{"formula": "Sc₂GaAlO₆", "sg": "R3̄", "xc": "LDA", "remark": "doubtful: it includes the strain energy of another functional's geometry", "E_form [eV per atom]": -3.35}
{"formula": "Heusler FeCo2Ge", "sg": "Fm-3m", "xc": "mBEEF", "remark": "doubtful", "spin polarisation in the vicinity of the Fermi level [%]": -3.92}
{"formula": "Ta₄N₅", "case": "(100) surface slab, ~14 Å thick, outermost N replaced by C", "xc": "PBEsol", "average nearest-neighbor distance [Å]": 2.054, "separation of the outermost nuclei along the surface normal [Å]": 13.23, "substituent–host nearest-neighbor distance in the film [Å]": 2.150}
{"formula": "ZrNb2Co4Ge4", "sg": "Immm", "xc": "HISS", "remark": "doubtful: it includes the strain energy of another functional's geometry", "excess enthalpy over a mechanical mixture of Immm Nb₃Co₄Ge₄ and Immm Zr₃Co₄Ge₄ [meV atom⁻¹]": -1.453}
{"formula": "Pt5Ni7", "sg": "C2/m", "case": "(001) surface, 11.0 Å film", "xc": "r2SCAN", "density of states within about 0.2 eV of the Fermi energy [states/eV per atom]": 0.938, "spin polarisation in the vicinity of the Fermi level [%]": -60.74, "largest local spin magnetic moment μ_spin [μ_B]": 1.079}
{"formula": "Ca5Au2", "sg": "C2/c", "xc": "PBEsol", "cell volume per atom [Å^3/atom]": 30.5, "experiment": "volume = 31.50 Å³/atom (diffraction)"}
{"formula": "SrPdBi2O6", "sg": "R3", "case": "Te substituting for Bi (site 2 of 2), 1 in 8", "xc": "SCAN+rVV10", "remark": "doubtful: it includes the strain energy of another functional's geometry", "substitution energy [eV]": 0.97}
{"formula": "Mg2IrSi2", "sg": "P4/mbm", "case": "(100) surface, 6.2 Å film", "xc": "PBEsol", "surface energy [J/m²]": 1.57}
{"formula": "YAg₉Bi₂", "sg": "P1̄", "case": "neutral silver-on-bismuth antisite defect, calculated in a cell of 36 atoms", "xc": "HSE06", "density of states within about 0.4 eV of the Fermi energy [states/eV per atom]": 0.356}
{"formula": "LaScGa₂", "sg": "Fm3̄m", "xc": "r2SCAN", "unit-cell edge length a [Å]": 7.147}
{"formula": "NbRhAl₂ (110) surface", "sg": "P4/mmm", "case": "slab thickness = 8.3 Å", "xc": "PET-OMAD-S (machine-learned potential)", "surface energy [J/m²]": 1.86}
{"formula": "Cd₂Hg₄Se₅S", "sg": "P1", "xc": "MACE-MPA-0+D3(BJ) (machine-learned potential)", "Hill-averaged shear modulus GH [GPa]": 10.62, "Hill Young's modulus EH [GPa]": 29.56, "highest phonon frequency at q = 0 for the cell used in the calculation [1/cm]": 242.8, "excess enthalpy over a mechanical mixture of Cc CdHg₂Se₃ and Cc CdHg₂S₃ [meV atom⁻¹]": 2.604, "VRH Poisson's ratio": 0.391, "longitudinal acoustic velocity (polycrystalline average) [km s⁻¹]": 2.920}
{"formula": "HfTi₂VO₈", "case": "(001) surface slab, ~10 Å thick, indexed on the ordered crystal's axes", "xc": "r2SCAN", "magnetic moment [μB/atom]": 0.08}
{"formula": "Mg₂TaN₃ (100) surface", "sg": "Cmc2₁", "case": "slab thickness = 15.2 Å", "xc": "TASK", "electron affinity [eV]": 0.66}
{"formula": "Al₂Si₂O₇ (010) surface", "sg": "P2₁/c", "case": "slab thickness = 14.0 Å", "xc": "PBEsol", "surface energy [J/m²]": 1.12}
{"formula": "Zr₂CuS₄", "sg": "I4₁/amd", "case": "copper-site gold, 1/4 substitution", "xc": "PBEsol", "density of states within about 0.4 eV of the Fermi energy [states/eV per atom]": 0.370}